Computed values

Task: estimate the GGA-PBEsol result for AgIr3 in Pm-3m.
Answer: bulk elastic modulus 300 GPa

Q: What does GGA-PBE give for rocksalt zinc oxide in No. 225?
A: The bulk elastic modulus is 168 GPa.
As measured, it has a bulk modulus of 202.5 GPa (powder, 300 K, high-pressure X-ray diffraction).

Q: What does GGA-PBEsol give for GaBP2 in No. 156?
A: The bulk elastic modulus is 112 GPa.

Task: estimate the PET-MAD-S 1.6 (machine-learned potential) result for fluorite-type PtGa2 in No. 225.
Answer: bulk elastic modulus 109 GPa

Task: estimate the PET-OMAD-S (machine-learned potential) result for Nb2BAs in No. 194.
Answer: bulk elastic modulus 181 GPa

Task: estimate the GGA-PBEsol result for tetragonal lead titanate ((001) in-plane biaxial strain of -3%).
Answer: bulk elastic modulus 82 GPa
Experimentally, unstrained PbTiO3 (tetragonal perovskite, P4mm) has a bulk modulus of 88 GPa (single crystal, Brillouin light scattering).

Task: estimate the GGA-PBEsol result for MgCdTe2 in No. 115.
Answer: bulk elastic modulus 39 GPa

Q: What does GGA-PBEsol give for cubic lithium antimonide (-0.8% uniaxial strain parallel to [110])?
A: The bulk elastic modulus is 34 GPa.

Task: estimate the GGA-PBEsol result for TiWCuAl in No. 216.
Answer: bulk elastic modulus 164 GPa

Q: What does GGA-PBEsol give for BaCa2Sb2 in P-3m1?
A: The bulk elastic modulus is 32 GPa.

Task: estimate the GGA-PBEsol result for TiTaNb2C4 in No. 123.
Answer: bulk elastic modulus 316 GPa

Task: estimate the GGA-PBEsol result for dolomite CaMgC2O6 in No. 148 (under an applied pressure of 12 GPa).
Answer: bulk elastic modulus 151 GPa
In the lab, CaMgC2O6 (dolomite, ordered, R-3) at ambient pressure shows a bulk modulus of 94.9 GPa (single crystal, ultrasonic).

Q: What does GGA-PBEsol give for LiGa2 in No. 225?
A: The bulk elastic modulus is 41 GPa.

Task: estimate the DFT-LDA result for rocksalt rubidium chloride.
Answer: bulk elastic modulus 22 GPa
Experimentally, it has a bulk modulus of 15.6 GPa (ultrasonic).

Q: What does GGA-PBEsol give for NaAlSi in No. 129 (under an applied pressure of 2 GPa)?
A: The bulk elastic modulus is 52 GPa.

Task: estimate the GGA-PBEsol result for α-titanium (under an applied pressure of 10 GPa).
Answer: bulk elastic modulus 153 GPa
As measured, Ti (α (hcp), P63/mmc) at ambient pressure has a bulk modulus of 108.4 GPa (293 K).

Q: What does PET-MAD-S 1.6 (machine-learned potential) give for MoVC2 in No. 166?
A: The bulk elastic modulus is 264 GPa.

Task: estimate the PET-OMAD-S (machine-learned potential) result for Ga2PSb in No. 156.
Answer: bulk elastic modulus 61 GPa

Task: estimate the GGA-PBEsol result for MgZn2Te3 in No. 119.
Answer: bulk elastic modulus 45 GPa

Q: What does MACE-MPA-0 (machine-learned potential) give for TaGaN2 in No. 156?
A: The bulk elastic modulus is 171 GPa.

Task: estimate the GGA-PBEsol result for delafossite CuGaO2 in R-3m.
Answer: bulk elastic modulus 167 GPa
Experimentally, it has a bulk modulus of 202 GPa (delafossite, powder).

Q: What does GGA-PBEsol give for LuPd3 in No. 221?
A: The bulk elastic modulus is 158 GPa.

Task: estimate the GGA-PBEsol result for stannite-type Cu2ZnGeTe4.
Answer: bulk elastic modulus 56 GPa

Q: What does GGA-PBEsol give for cubic lutetium dihydride?
A: The bulk elastic modulus is 98 GPa.

Task: estimate the GGA-PBEsol result for Na2Te in Fm-3m (+1.6% uniaxial strain along [110]).
Answer: bulk elastic modulus 20 GPa

Task: estimate the SevenNet-l3i5 (machine-learned potential) result for magnesium germanium nitride (MgGeN2) in No. 156.
Answer: bulk elastic modulus 136 GPa

Q: What does rVV10 give for Re in Fm-3m?
A: The bulk elastic modulus is 350 GPa.
When Re (phase not stated) is measured, the bulk modulus is 370.7 GPa (single crystal, 73 K, Reuss value from single-crystal elastic constants).

Q: What does SevenNet-l3i5 (machine-learned potential) give for Ir2RhPt in No. 139?
A: The bulk elastic modulus is 299 GPa.

Q: What does GGA-PBE give for MoH2 in Fm-3m?
A: The bulk elastic modulus is 210 GPa.

Q: What does GGA-PBEsol give for rocksalt cadmium oxide?
A: The bulk elastic modulus is 146 GPa.
Experimentally, CdO (Fm-3m) has a bulk modulus of 148 GPa (halite, static compression).

Q: What does GGA-PBEsol give for BPS4 in I-4?
A: The bulk elastic modulus is 39 GPa.

Task: estimate the GGA-PBEsol result for iridium oxide (IrO2) in No. 136.
Answer: bulk elastic modulus 301 GPa